Ni2Al (space group P-3m1) (+2% biaxial strain in the (11-20) plane, other dimensions held) was studied in LDA, where its mean nearest-neighbor separation equals 2.398 Å, its shortest Ni–neighbor distance in the first coordination shell equals 2.360 Å and its longest Ni bond length in the first coordination shell equals 2.984 Å.
Experimentally, NbN (P-6m2) at ambient pressure has a volume of 10.44 Å³/atom (diffraction). WC-type NbN (space group P-6m2) (at 5 GPa) was studied in r²SCAN, where its V/N equals 10.7 Å3/atom.
In experiments on Li2O (antifluorite, Fm-3m), the highest zone-centre phonon is 520 cm⁻¹ (powder, Raman spectroscopy). Within MACE-MPA-0 (machine-learned potential), cubic lithium oxide Li<sub>2</sub>O (space group Pn-3m, #224) (remark: without LO-TO splitting) is found to have a highest-frequency Γ mode without LO–TO splitting of 719 cm⁻¹.
tetragonal potassium tin chloride KSn<sub>2</sub>Cl<sub>5</sub> (space group I4/mcm, #140) (at 1 GPa) was studied in PBE, where its calculated electronic band gap equals 2.94 eV.
Within PBE, tetragonal iron manganese aluminum oxide Fe<sub>2</sub>MnAlO<sub>6</sub> (space group P4/mmm, #123) (at 8 GPa) (remark: doubtful) is found to have a maximum local spin moment of 3.735 μB.
As measured, Ti3Ag (P4/mmm) has a volume of 17.31 Å³/atom (diffraction). Within PBE, cubic Ti-Ag compound Ti<sub>3</sub>Ag (space group Pm-3m, #221) is found to have a V/N of 17.1 Å3/atom.
Within PBEsol, trigonal cadmium manganese telluride CdMn<sub>3</sub>Te<sub>4</sub> (space group P-3m1, #164) (remark: not the ground state) is found to have a calculated electronic band gap of 0.00 eV.
orthorhombic ordered InP<sub>0.4</sub>Sb<sub>0.6</sub> (space group Imm2, #44) (+1% uniaxial strain parallel to [010]) was studied in PET-MAD-S 1.6 (machine-learned potential), where its V/N equals 31.0 Å3/atom.
Within LAK, monoclinic ruthenium antimonide RuSb<sub>4</sub> (space group P2<sub>1</sub>/c, #14) is found to have a density of states within about 0.2 eV of the Fermi energy of 0.182 states/eV per atom.
Within MACE-MPA-0 (machine-learned potential), PbCa3O4 (space group C2/m) is found to have a lowest ω<sub>opt</sub>(Γ) (< 0 if imaginary) of 59.43 cm⁻¹.
orthorhombic TaNbCN (space group Pmm2, #25) was studied in r²SCAN, where its unit-cell edge length a equals 2.865 Å, its b lattice parameter equals 3.007 Å, its c equals 5.183 Å, its mass per unit volume equals 11.15 g/cc, its mean nearest-neighbor separation equals 2.242 Å and its shortest Nb–neighbor distance in the first coordination shell equals 2.239 Å.
Within EAM (force field), tetragonal Fe-Co-Pt compound Fe<sub>6</sub>CoPt (space group P4/mmm, #123) (under biaxial strain of +1.6% in the (100) plane) is found to have a V/N of 11.7 Å3/atom.
Within Stillinger-Weber (force field), rhombohedral ordered Cd<sub>0.5</sub>Hg<sub>0.5</sub>S<sub>0.5</sub>Te<sub>0.5</sub> (space group R3m, #160) is found to have a V/N of 29.1 Å3/atom.
Within r²SCAN, a sheet of InGaTe2 is found to have a lowest ω<sub>opt</sub>(Γ) (< 0 if imaginary) of 36.28 cm⁻¹.
Pb2SbPO6 (space group Fm-3m) was studied in PBE, where its formation energy per atom equals -1.22 eV per atom.
ScSb3Se2Te4 (space group R3m) was studied in LDA, where its calculated E<sub>g</sub>^dir equals 0.442 eV.
When unstrained BaZr0.5Sn0.5O3 (alloy, Pm-3m) is measured, the band gap is 4.2 eV (UV-vis diffuse reflectance at room temperature). Within PBE0@PBE, tetragonal barium zirconium tin oxide Ba<sub>2</sub>ZrSnO<sub>6</sub> (space group I4/m, #87) (at the lattice parameters of Sr<sub>2</sub>ZrSnO<sub>6</sub>) is found to have a calculated electronic band gap of 7.32 eV.
Within PBEsol, orthorhombic copper cobalt tin sulfide Cu<sub>2</sub>CoSnS<sub>4</sub> (space group Fmm2, #42) (+3% axial strain along [001] at fixed cross-section) is found to have a mean nearest-neighbor separation of 2.278 Å, a shortest Co–neighbor distance in the first coordination shell of 2.232 Å and a longest Co bond length in the first coordination shell of 2.234 Å.
trigonal ordered In<sub>0.5</sub>Sc<sub>0.5</sub>N (space group P3m1, #156) (at the lattice parameters of InGaN<sub>2</sub>) was studied in PBE, where its hole conductivity effective mass (directional harmonic mean) equals 0.495 mₑ.
hexagonal Co-Cu compound CoCu (space group P6<sub>3</sub>/mmc, #194) (+0.8% uniaxial strain parallel to [1-100]) was studied in MEAM (force field), where its V/N equals 11.6 Å3/atom.
Experiment gives Mg0.5Zn0.5O (alloy) a band gap of 4.5 eV (film, metastable solid solution). tetragonal ordered Mg<sub>0.5</sub>Zn<sub>0.5</sub>O (space group P-4m2, #115) (at 12 GPa) was studied in GW (G0W0 from PBE), where its calculated electronic band gap equals 4.09 eV.
orthorhombic ordered Sb<sub>2</sub>S<sub>1.5</sub>Se<sub>1.5</sub> (space group Pmc2<sub>1</sub>, #26) (+3.6% uniaxial strain parallel to [001]) was studied in PBE+D3(BJ), where its hole conductivity effective mass (directional harmonic mean) equals 0.591 mₑ, its energy difference ΔE with respect to the unstrained lattice equals 3.063 meV atom⁻¹ and its σ<sub>uniaxial</sub> (tensile > 0) equals 1.059 GPa.
Within PBE, SrPbTi2O6 (space group Cmcm) is found to have a mass per unit volume of 6.545 g/cc, a mean nearest-neighbor separation of 2.122 Å, a unit-cell edge length a of 7.894 Å, a b lattice parameter of 7.920 Å, a c of 7.898 Å and an avg. NN distance at the Pb site (4 neighbors) of 2.698 Å.
Within GLLB-SC, orthorhombic potassium sulfide K<sub>2</sub>S<sub>3</sub> (space group Cmc2<sub>1</sub>, #36) is found to have a hole conductivity effective mass (directional harmonic mean) of 2.844 mₑ.
Within PBE0, cubic lanthanum ruthenium titanium oxide La<sub>2</sub>RuTiO<sub>6</sub> (space group Fm-3m, #225) (at 15 GPa) is found to have a calculated E<sub>g</sub>^dir of 2.855 eV.
LuV2Fe10 (space group Immm) was studied in PBE, where its calculated E<sub>CBM</sub> − E<sub>VBM</sub> over the mesh k-points only (may exceed the true E<sub>g</sub>, taken as 0 if below 0.1 eV) equals 0.00 eV.
rhombohedral In<sub>4</sub>NP<sub>3</sub> (space group R3m, #160) (-3% uniaxial strain parallel to [1-100]) was studied in PBE, where its mean strain normal to the load axis equals 0.895 %.
Within r²SCAN, orthorhombic manganese iron nickel oxide MnFeNiO<sub>4</sub> (space group Imma, #74) is found to have a density of states within about 0.4 eV of the Fermi energy of 0.256 states/eV per atom, a degree of spin polarisation around E<sub>F</sub> of 99.99 % and a maximum local spin moment of 3.788 μB.
tetragonal erbium tantalum oxide ErTaO<sub>4</sub> (space group I-4m2, #119) was studied in MACE-MPA-0 (machine-learned potential), where its VRH shear modulus G equals 49.20 GPa, its E<sub>VRH</sub> equals 134.4 GPa, its C11 equals 310.4 GPa, its C12 equals 97.28 GPa, its C13 equals 124.2 GPa and its C33 equals 210.3 GPa.
Within SevenNet-0 (machine-learned potential), tetragonal lead mercury chloride Pb<sub>2</sub>HgCl<sub>6</sub> (space group I4/mmm, #139) is found to have a lowest ω<sub>opt</sub>(Γ) (< 0 if imaginary) of -67.07 cm⁻¹.
Within MACE-MPA-0 (machine-learned potential), Fe3Pt4Ni5 (space group Pmmm) is found to have a VRH shear modulus G of 91.81 GPa, an E<sub>VRH</sub> of 240.9 GPa, a polycrystalline Poisson's ratio ν (Hill average) of 0.312, a longitudinal wave velocity of the polycrystalline aggregate of 5.035 km s⁻¹, a polycrystalline shear wave velocity of 2.634 km s⁻¹ and a θ<sub>D</sub> from the mean sound velocity of 373.2 K.
Within SevenNet-l3i5 (machine-learned potential), monoclinic ordered WGe<sub>0.5</sub>Si<sub>1.5</sub> (space group Pm, #6) (+3% axial strain along [001] at fixed cross-section) is found to have an energy difference ΔE with respect to the unstrained lattice of 12.76 meV atom⁻¹ and a σ<sub>uniaxial</sub> (tensile > 0) of 8.972 GPa.